DFT results

LiNbO3-type LiTaO3, Nb_Ta center, 1 in 8
functional: GGA-PBE
a-axis lattice constant: 5.192 Å
unit cell dimension c: 13.93 Å
average distance from the impurity site to the 6 nearest atoms: 2.011 Å
change in average atomic volume: 0.012 %

MnP-type CrP (Pnma, No. 62)
functional: GGA-PBEsol
a-axis lattice constant: 5.280 Å
cell parameter along the b axis: 3.017 Å
unit cell dimension c: 5.890 Å
experimental value: a = 5.36, b = 3.11, c = 6.02 Å (on the paper's own axes)

rhombohedral TiSiC2 (R3m, No. 160), Al_Si center, under -1% of biaxial strain in the (0001) plane (on the ordered crystal's own axes), 1 in 16
functional: GGA-PBEsol
a-axis lattice constant: 3.138 Å
unit cell dimension c: 16.10 Å
average distance from the impurity site to the 4 nearest atoms: 2.020 Å
change in average atomic volume: 0.155 %

Hf3Ge2 (P4/mbm), Ti substituting for Hf (4-fold site), 1 in 18
functional: GGA-PBEsol
a-axis lattice constant: 7.065 Å
unit cell dimension c: 3.665 Å
average distance from the impurity site to the 4 nearest atoms: 2.735 Å
change in average atomic volume: -0.674 %

CaCu5-type LaNi5, Y_La center, 25% Y
functional: GGA-PBE
a-axis lattice constant: 4.970 Å
unit cell dimension c: 3.979 Å
average distance from the impurity site to the 18 nearest atoms: 3.057 Å
change in average atomic volume: -1.285 %

TiNbC2 (R-3m)
functional: GGA-PBEsol
a-axis lattice constant: 3.097 Å
unit cell dimension c: 15.13 Å

rhombohedral HfSiC2 (R3m, No. 160)
functional: LDA
a-axis lattice constant: 3.260 Å
unit cell dimension c: 16.61 Å

TlI, 2D form
functional: GGA-PBE
a-axis lattice constant: 7.076 Å
cell parameter along the b axis: 7.085 Å
mean nearest-neighbour distance: 3.327 Å
vertical height h between the lowest and highest atoms: 3.365 Å
mean interatomic distance between thallium and its 5 nearest neighbouring atoms: 3.498 Å

Cd4HgS5 (R3m)
functional: r²SCAN
a-axis lattice constant: 4.169 Å
unit cell dimension c: 51.00 Å
density ρ: 5.259 g cm⁻³
mean nearest-neighbour distance: 2.550 Å
separation of the closest pair of atoms: 2.547 Å
experimental value: Cd4HgS5 (phase not stated): density = 5.492 g/cm³ (orthorhombic, X-ray density from lattice parameters)

monoclinic GeSi5N8 (Pm, No. 6)
functional: r²SCAN
a-axis lattice constant: 7.659 Å
cell parameter along the b axis: 2.934 Å
unit cell dimension c: 7.685 Å

orthorhombic SnSiGe2 (Pmm2, No. 25)
functional: GGA-PBEsol
a-axis lattice constant: 4.096 Å
cell parameter along the b axis: 4.145 Å
unit cell dimension c: 5.846 Å

Ti3Co3GeSi2 (P31m)
functional: GGA-PBEsol
a-axis lattice constant: 5.975 Å
unit cell dimension c: 3.736 Å

orthorhombic NaNO2 (Imm2, No. 44)
functional: GGA-PBEsol
a-axis lattice constant: 3.548 Å
cell parameter along the b axis: 5.417 Å
unit cell dimension c: 5.520 Å
experimental value: a = 3.642, b = 5.375, c = 5.653 Å (diffraction, on the paper's own axes)

Li2MnCoAs2 (P-4m2)
functional: GGA-PBE
remark: doubtful
a-axis lattice constant: 3.808 Å
unit cell dimension c: 6.227 Å
density ρ: 5.106 g cm⁻³
mean nearest-neighbour distance: 2.493 Å
separation of the closest pair of atoms: 2.395 Å

tetragonal HfZrO4 (I41/a, No. 88), Cu_Zr center, 1 in 4
functional: r²SCAN
a-axis lattice constant: 5.048 Å
unit cell dimension c: 10.38 Å
average distance from the impurity site to the 4 nearest atoms: 1.947 Å
change in average atomic volume: -1.044 %

monoclinic Sn2PbSi5 (Cm, No. 8)
functional: GGA-PBE
a-axis lattice constant: 8.306 Å
cell parameter along the b axis: 8.425 Å
unit cell dimension c: 6.013 Å